Computed values

GGA-PBEsol gives Sr2HfSnO6 [C2/m] (at 12 GPa) a calculated band gap of 4.7 eV.
GGA-PBEsol gives ordered Ge1.5Si1.5N4 [P-6, no. 174] (-2% (0001) biaxial strain) an energy relative to the unstrained cell of 13.49 meV/atom and a mean in-plane stress, positive in tension of -9.492 GPa.
SevenNet-l3i5 (machine-learned potential) gives YScGaN3 [Imm2, no. 44] an energy of formation of -1.2 eV/atom.
DFT-LDA predicts that Cd3Sn2MgO6 [P4mm] (remark: doubtful) has a density of states within about 0.4 eV of the Fermi level of 0.080 states/eV per atom.
RPBE+D3 predicts that AsAlNSb [R3m, no. 160] (keeping the InAlNSb lattice) has a density of states within about 0.2 eV of the Fermi level of 0.447 states/eV per atom and a mean Fermi velocity of 6.343 10⁵ m/s.
PET-OMat-S (machine-learned potential) predicts that tetragonal ZnV2O4 (remark: doubtful) has a lowest optical phonon at the zone centre (negative if imaginary) of 164.1 cm⁻¹.
WC gives copper indium telluride [I-42d, no. 122] (remark: doubtful: the gap is so narrow that the bands may be crossed or inverted) a calculated smallest direct gap of 0.068 eV. Experiment gives it a band gap of 0.95 eV.
revTPSS predicts that ordered Mg0.5Cd0.5GeP2 [I-4, no. 82] (+2.4% (001) biaxial strain) has a hole mass (harmonic mean over directions) of 0.254 m_e.
MACE-MPA-0 (machine-learned potential) gives ordered AlIn0.5Ga0.5O3 [R3, no. 146] an energy of formation of -2.5 eV/atom.
RPBE gives Li6SbBi [R-3m, no. 166] a hole mass (harmonic mean over directions) of 0.221 m_e.
GGA-PBE predicts that 4H-silicon carbide (+3% (0001) biaxial strain) has a lattice constant a of 3.187 Å, a lattice constant c of 10.07 Å, a density of 3.006 g/cm³, a mean distance to the nearest neighbour of 1.907 Å, a shortest distance from C to its first shell of neighbours of 1.903 Å and a longest distance from C to its first shell of neighbours of 1.941 Å. When unstrained SiC (4H, P63mc) is measured, a = 3.073, c = 10.115 Å. When unstrained SiC (mixed 4H and 6H, P63mc) is measured, the density is 3.21 g/cm³ (ceramic, sintered with 1.5 wt% C added, about 0.6 wt% O in powder).
PET-MAD-S 1.6 (machine-learned potential) predicts that CoAlO3 [R-3, no. 148] (under 9 GPa) has a volume of 8 Å³/atom.
rigid-ion Morse (force field) gives pyrochlore scandium pyrogermanate (ε_biax = +1.6% in the (111) plane, all other strains zero) an energy relative to the unstrained cell of 7.424 meV/atom and a mean in-plane stress, positive in tension of 6.790 GPa.
r²SCAN+D3(BJ) gives Al2PAs [R3m] (remark: doubtful: it includes the strain energy of another functional's geometry) an energy relative to the Cm structure of 1.09 meV/atom.
GGA-PBE gives Mg2NbO4 [Imma, no. 74] (keeping the Mg2TiO4 lattice) a calculated band gap of 0.0 eV.
GGA-PBE predicts that Ti4CoNi3Si4 [Pm] has a density of states within about 0.4 eV of the Fermi level of 0.642 states/eV per atom.